Calculated properties

Calculations on YCo2Al2B (P4/mmm) with r²SCAN (remark: metallic, and in good metals electrons carry most of the heat) yield a B/G of 1.42, a longitudinal sound velocity of 7.03 km/s, a vt of 4.24 km/s, an average acoustic velocity of 4.68 km/s, a θD of 577 K and a minimum lattice thermal conductivity of 1.5 W/(m·K).
Calculations on KCuThSe2S (Cmcm) with r²SCAN+rVV10 yield an atomic volume of 25.9 Å³ per atom.
With r²SCAN, we obtain for Ba2CaGa2O6 (I4/mmm) a Bader volume averaged over Ba sites of 22.3 Å3, a Bader volume averaged over Ca sites of 11.3 Å3, a Bader volume averaged over Ga sites of 8.3 Å3 and a Bader volume averaged over O sites of 13.7 Å3.
Calculations on C4H10N4O2 (P-1) with r²SCAN+rVV10 yield an atomic volume of 8.1 Å³ per atom. Experimentally, C4H10N4O2 (P-1) has a volume of 8.77 Å³/atom (295 K, diffraction).